DFT results

DFT-r2SCAN run on Na3Cu3P2 (R-3m) finished: electronic permittivity = 12.30
r2SCAN+rVV10 run on PSF3 (P-3m1) finished: volume = 20.7 Å³ per atom
DFT-r2SCAN run on CdSb (Immm) finished: volume = 25.7 Å³ per atom [measured: CdSb (Pbca): volume 28.46 Å³/atom (diffraction)]
rev-vdW-DF2 run on ScSeCl (P3m1) finished: density = 3.58 g/cm³, energy above competing phases = 61 meV/atom
DFT-PBEsol run on RhCuBe2 (Fm-3m) finished: logarithmic mean energy of the phonons that couple = 24.1 meV, product of λ and the phonons' mean square energy = 383 meV²
DFT-r2SCAN run on AgLuS2 (P-3m1) finished: formation energy = -1.49 eV per atom
PBEsol, harmonic run on NaInGeTe4 (I-4), element: In finished: lowest optical phonon at Γ (negative if imaginary) by PBEsol = 37 cm⁻¹, highest phonon at Γ without the LO shift by PBEsol = 223 cm⁻¹, lowest phonon among the waves that double the cell (negative if imaginary) by PBEsol = 10 cm⁻¹, most imaginary phonon (negative, or 0 if there is none) by PBEsol = 0 cm⁻¹, top of the phonon spectrum by PBEsol = 230 cm⁻¹, mean phonon frequency by PBEsol = 110 cm⁻¹
r2SCAN, of the electrons alone, at long wavelengths run on CdSiP2 (Pna2_1) finished: refractive index = 3.082, birefringence = 0.045 [measured: CdSiP2 (I-42d): refractive index 3.414 (at 632.8 nm, in the basal plane, 300 K), size of the birefringence 0.05 (at 1060 nm, optically negative)]
DFT-HSE06 run on Na6Nb3SbO4(PO4)6 (P1) finished: calculated band gap = 3.28 eV
r2SCAN+rVV10 run on RbLiBe2F6 (P1) (remark: without LO-TO splitting) finished: highest zone-center phonon frequency = 923 cm⁻¹
DFT-r2SCAN run on ScNbO4 (Pnc2) finished: highest vibration at Γ, without the longitudinal shift = 844 cm⁻¹, strongest Raman line between 120 and 400 cm⁻¹ = 298 cm⁻¹, scattering efficiency of the strongest Raman line between 120 and 400 cm⁻¹ = 112.2 10⁻⁹ per cm and steradian, scattering efficiency of all the Raman lines between 120 and 400 cm⁻¹, longitudinal ones aside = 562.8 10⁻⁹ per cm and steradian, share of the strongest Raman line between 120 and 400 cm⁻¹ in the spectrum's area = 7 %
r2SCAN+rVV10, for the best-conducting or the mean polarisation run on CaMgBiAs (I4/mmm) finished: energy of the lowest plasmon for the best-conducting or the mean polarisation = 2.02 eV